{"formula": "3R-MoS2", "case": "pressure: 4 GPa", "xc": "GFN1-xTB (tight binding)", "remark": "doubtful: it relaxed to a cell whose proportions differ from the given one's by over 8%", "theoretical lowest direct band-gap energy E_dir [eV]": 1.546}
{"formula": "CrB-type CaSi", "case": "pressure: 8 GPa", "xc": "GGA-PBEsol", "N(E) within ~0.2 eV of EF [states/eV per atom]": 0.455, "melting temperature Tm [K]": 1801, "observed": "CaSi (Cmcm) at ambient pressure: melting point 1597 K (handbook value)"}
{"formula": "Al2 Ga1 In1 Sb4", "sg": "P-4m2", "case": "uniaxial strain ∥ [110]: +2%", "xc": "PBE+D3(BJ)", "remark": "doubtful: the gap is so narrow that the bands may be inverted", "conduction-band effective mass [m_0]": 0.02}
{"formula": "WC-type NbN", "sg": "P-6m2", "case": "-3% biaxial strain parallel to (0001)", "xc": "PET-MAD-S 1.6 (machine-learned potential)", "volume [Å3/atom]": 10, "observed": "unstrained NbN (P-6m2): volume 10.44 Å³/atom (diffraction)"}
{"formula": "B7 Ga1 P8", "sg": "Pmm2", "xc": "r2SCAN+D3(BJ)", "volume [Å3/atom]": 17}
{"formula": "Co2 Ni1 Pt1", "sg": "I4/mmm", "case": "in the Co2NiCu lattice", "xc": "LDA (VWN)", "magnetic moment [μB/atom]": 1.0}
{"formula": "Cr2Nb3N5", "sg": "P-6m2", "xc": "LDA", "ΔEf [eV per atom]": -1.2}
{"formula": "ZnTi2P2Cl2", "sg": "Cm", "xc": "PET-OMat-S (machine-learned potential)", "bulk modulus K [GPa]": 40}